DFT results

GeMg2O6Ti (space group R3, #146) (+2.4% (0001) biaxial strain) was studied in PBEsol, where its harmonic mean of the directional hole effective masses equals 1.148 m_e, its strain energy E_s equals 13.85 meV/atom and its ⟨σ_∥⟩ (tension positive) equals 9.351 GPa.

Within PBE, HfSe2 (hafnium(IV) selenide) (space group I-42d, #122) (remark: doubtful) is found to have a m_e* of 1.17 m_e.

Within r2SCAN, CoFe3O8Zr2 (space group C2/c, #15) is found to have a maximum local spin moment of 3.610 Bohr magnetons.

ordered Na0.5Li0.5Cl (space group Amm2, #38) was studied in HSE06@PBE, where its calculated band gap equals 6.29 eV.

Al2AsCTl (space group P4mm, #99) was studied in LDA, where its cell volume per atom equals 19.5 Å³ per atom.

Within r²SCAN+rVV10, a free-standing 2D crystal of TlI (thallous iodide) (biaxially strained in plane by +1.5%) is found to have an ionization potential of 5.53 eV.

MgScGaSnN4 (space group Pm) was studied in PW91, where its calculated smallest direct gap equals 1.119 eV.

Within revPBE, Hf2YZr (space group Pmm2, #25) ([001] axis strained uniaxially by +3.6%) is found to have a mean density of states in a window of roughly ±0.2 eV centred on E_F of 0.934 states/eV per atom, a ⟨v_F⟩ of 2.657 10⁵ m/s, a strain energy E_s of 10.21 meV/atom and a uniaxial normal stress (compression negative) of 3.541 GPa.

Al6TaW (space group C2/m, #12) was studied in PET-OMAD-S (machine-learned potential), where its lowest ω_opt(Γ) (< 0 if imaginary) equals 99.36 cm^-1.

ordered WS0.25Se1.75 (space group P3m1, #156) (+2.4% (0001) biaxial strain) was studied in PBE+D3(BJ), where its cell length a equals 3.342 angstrom, its c-axis lattice parameter equals 25.19 angstrom, its crystal density equals 8.995 g/cm^3, its average nearest-neighbor distance equals 2.531 angstrom, its shortest center-to-vertex distance in the Se coordination polyhedron equals 2.547 angstrom and its maximum distance from Se to its first-shell neighbors equals 2.556 angstrom.

Al7As2N2P3 (space group Cm, #8) (at 3 GPa) was studied in PBEsol, where its cell volume per atom equals 17.0 Å³ per atom.

Within PBE+U, F6LiNiSr (space group P-31c, #163) is found to have a calculated band gap on the k-point mesh, which may exceed the true gap (0 if below 0.1 eV) of 2.56 eV.

Within SevenNet-0 (machine-learned potential), TaNb5C3N3 (space group Cm) (remark: without LO-TO splitting) is found to have a highest optical phonon frequency at Γ of 593 cm^-1.

AlLaO8Ta2 (space group C2, #5) (-1% (100) biaxial strain) was studied in r2SCAN, where its calculated smallest direct gap equals 3.987 eV.

In the lab, unstrained SiO2 (P42/mnm) shows a highest zone-centre phonon of 966.2 cm⁻¹ (Raman). orthorhombic tridymite (silicon dioxide) (space group C222_1, #20) (+1.5% (001) biaxial strain) was studied in PBEsol (remark: without LO-TO splitting), where its highest optical phonon frequency at Γ equals 1239 cm^-1.

MoC (molybdenum monocarbide) (space group P6_3/mmc, #194) (at 10 GPa) was studied in LDA, where its mean density of states in a window of roughly ±0.4 eV centred on E_F equals 0.331 states/eV per atom.

Within PET-OMAD-S (machine-learned potential), Al2AsGaSb2 (space group P3m1, #156) (+3% (10-10) biaxial strain) is found to have a lowest ω_opt(Γ) (< 0 if imaginary) of 45.19 cm^-1.

Within optB88-vdW, ordered Sn0.5Si1.5GeC (space group P3m1, #156) (remark: doubtful: it includes the strain energy of another functional's geometry) is found to have a ΔE_f of 0.36 eV atom⁻¹.

Within PET-OMat-S (machine-learned potential), ordered AlP0.5Sb0.5 (space group R3m, #160) (+1% (0001) biaxial strain) is found to have a lowest ω_opt(Γ) (< 0 if imaginary) of 70.81 cm^-1.

MoN4TaW2 (space group P3m1, #156) (+2.4% (0001) biaxial strain) was studied in PBEsol, where its mean density of states in a window of roughly ±0.2 eV centred on E_F equals 0.722 states/eV per atom, its strain energy E_s equals 11.09 meV/atom and its ⟨σ_∥⟩ (tension positive) equals 6.254 GPa.

Within LDA, MnCl2 (manganese dichloride) (space group C2/m, #12) (+4.5% [010]/[100] shear strain) is found to have a net magnetic moment μ of 0.00 μB/atom.

Cu2CN2 (space group I4/mmm) (-1.5% biaxial strain in the (100) plane) was studied in MACE-MPA-0 (machine-learned potential), where its lowest ω_opt(Γ) (< 0 if imaginary) equals -149.7 cm^-1.

As measured, unstrained In2Ge2O7 (C2/m) has a band gap of 4.43 eV. thortveitite-type indium digermanate (space group C2/m, #12) ([010] axis strained uniaxially by -2%) was studied in TPSS, where its calculated band gap equals 2.28 eV.

ordered Si0.5Ge0.5 (space group Pmma, #51) (-2% (010) biaxial strain) was studied in PBEsol, where its cell length a equals 3.849 angstrom, its b equals 3.981 angstrom, its c-axis lattice parameter equals 5.437 angstrom, its crystal density equals 4.016 g/cm^3, its average nearest-neighbor distance equals 2.365 angstrom and its shortest center-to-vertex distance in the Ge coordination polyhedron equals 2.395 angstrom.

ZrGeO4 (zirconium orthogermanate) (space group I-4m2, #119) was studied in PBEsol, where its m_e* equals 0.60 m_e.

monoclinic MnS4Sb2 (space group C2/m, #12) was studied in HSEsol, where its maximum local spin moment equals 4.460 Bohr magnetons.

Within PBEsol, ordered Cd0.2Mg0.8O (space group Cm, #8) (remark: doubtful) is found to have a harmonic mean of the directional hole effective masses of 2.268 m_e.

Ni2ReZn (space group Pmmm, #47) (cell parameters taken from MnNi2Zn) was studied in PBE, where its mean density of states in a window of roughly ±0.2 eV centred on E_F equals 0.976 states/eV per atom and its ⟨v_F⟩ equals 2.761 10⁵ m/s.

ordered Zr0.4Ti0.6N (space group C2/m, #12) was studied in SevenNet-l3i5 (machine-learned potential), where its G_Hill equals 133.3 GPa and its Young's modulus E in the Hill approximation equals 338.2 GPa.

In experiments on FeNi3 (Pm-3m) at ambient pressure, the volume is 11.14 Å³/atom (diffraction). FeNi3 (space group R-3m, #166) (at 6 GPa) was studied in SevenNet-0 (machine-learned potential), where its cell volume per atom equals 10.4 Å³ per atom.

Within r²SCAN+rVV10, ordered GaTe0.5Se0.5 (space group P6_3mc, #186) (+3% (0001) biaxial strain) is found to have a lowest ω_opt(Γ) (< 0 if imaginary) of 17.60 cm^-1.

GeN4Si2 (space group P2_1/m, #11) (-3.6% (001) biaxial strain) was studied in PBEsol, where its maximum distance from Si to its first-shell neighbors equals 1.737 angstrom and its lattice strain Δd/d_0 of the (001) planes equals 2.779 %.